Simulation summary

[HSE06] CuAgIn2S2Se2 (space group P1): volume = 24.7 Å^3/atom
[r2SCAN] Cs₃NaMoWO₈ (space group P3m1), biaxial ε∥ = -1%, (0001) plane: volume = 20.2 Å^3/atom
[PET-OMat-S (machine-learned potential)] GaAlN₂ (space group P4/mmm), at 12 GPa: volume = 8.7 Å^3/atom
[r2SCAN] Mg3ZnO4 (space group C2/m): volume = 9.4 Å^3/atom
[r2SCAN+rVV10] SiSn (space group C2/c): volume = 26.5 Å^3/atom
[PET-OMat-S (machine-learned potential)] SrMg₃Pd₂ (space group P6/mmm): volume = 22.4 Å^3/atom
[r2SCAN+SOC] HfV₄W (space group F4̄3m): volume = 15.0 Å^3/atom
[N12] AlN: volume = 10.1 Å^3/atom [experiment: volume = 10.43 Å³/atom (diffraction)]
[LDA] In2Al4Sb3As3 (space group P3m1): volume = 27.1 Å^3/atom
[r2SCAN] Y₆CoO₁₂ (space group R3̄): volume = 13.1 Å^3/atom
[LDA] AlCu (space group P21/m): volume = 13.0 Å^3/atom [experiment: AlCu (C2/m): volume = 14.03 Å³/atom (diffraction)]
[PBEsol] orthorhombic ZnAs, uniaxial [010] strain of -2.4%: volume = 18.8 Å^3/atom [experiment: unstrained ZnAs (Pbca): volume = 19.46 Å³/atom (100 K, diffraction)]